## Cd3Th (#194)
PET-MAD-S 1.6 (machine-learned potential) results
cell volume per atom: 24.7 Å^3/atom

## Li2TaNbO6 (R3)
PBEsol results
cell volume per atom: 10.5 Å^3/atom

## ScGaAl2O6 (P1)
MACE-MPA-0 (machine-learned potential) results
cell volume per atom: 11.0 Å^3/atom

## NbMoB4 (P6/mmm)
SevenNet-l3i5 (machine-learned potential) results
cell volume per atom: 9.1 Å^3/atom

## LiInO (#123)
PBE results
cell volume per atom: 13.8 Å^3/atom

## SnGeSiN4 (#11)
PET-MAD-S 1.6 (machine-learned potential) results
cell volume per atom: 13.0 Å^3/atom

## In3GaP4 (P-43m)
PET-MAD-S 1.6 (machine-learned potential) results
cell volume per atom: 24.3 Å^3/atom

## In3P2Sb (#44)
r2SCAN results
cell volume per atom: 28.6 Å^3/atom

## B4 MgSe
PBEsol results
cell volume per atom: 26.1 Å^3/atom

## zircon-type ScAsO4
SevenNet-l3i5+D3(BJ) (machine-learned potential) results
cell volume per atom: 11.8 Å^3/atom

## Al3Ni (#12)
PET-OMat-S (machine-learned potential) results
cell volume per atom: 14.1 Å^3/atom

## HfTiO4 (C2/m)
SevenNet-0+D3(BJ) (machine-learned potential) results
cell volume per atom: 12.9 Å^3/atom

## alpha-Ga2O3
PET-OMat-S (machine-learned potential) results
cell volume per atom: 10.1 Å^3/atom
measured: Ga2O3 (C2/m): volume = 10.44 Å³/atom (273 K, diffraction)

## CuAl2 (#10)
PET-OMat-S (machine-learned potential) results
cell volume per atom: 14.5 Å^3/atom
measured: CuAl2 (I4/mcm): volume = 14.96 Å³/atom (diffraction)

## 2H-Ge
Tersoff (force field) results
cell volume per atom: 22.6 Å^3/atom
measured: Ge (Fd-3m): volume = 22.64 Å³/atom (298 K, diffraction)

## Zr4CP4 (#139)
PET-MAD-S 1.6 (machine-learned potential) results
cell volume per atom: 24.2 Å^3/atom

## ordered VWS3.5Se0.5 (#6)
PBE+D3(BJ) results
cell volume per atom: 17.2 Å^3/atom

## Sn4Ni3 (#12)
PBEsol results
cell volume per atom: 17.5 Å^3/atom
measured: volume = 17.86 Å³/atom (diffraction)

## BiSbTe3 (#8)
SevenNet-0+D3(BJ) (machine-learned potential) results
cell volume per atom: 32.4 Å^3/atom

## ordered In0.5Ga0.25Al0.25Sb (#25)
PET-OMat-S (machine-learned potential) results
cell volume per atom: 33.2 Å^3/atom

## TaSSe (#11)
PBE+D3(BJ) results
cell volume per atom: 20.4 Å^3/atom

## Ba2NbRuO6 (Fm-3m)
PBE results
cell volume per atom: 13.5 Å^3/atom

## ordered Ga0.4Al0.6 (#71)
PET-OMAD-S (machine-learned potential) results
cell volume per atom: 16.6 Å^3/atom

## GaAlO3 (R32)
PBE results
cell volume per atom: 9.5 Å^3/atom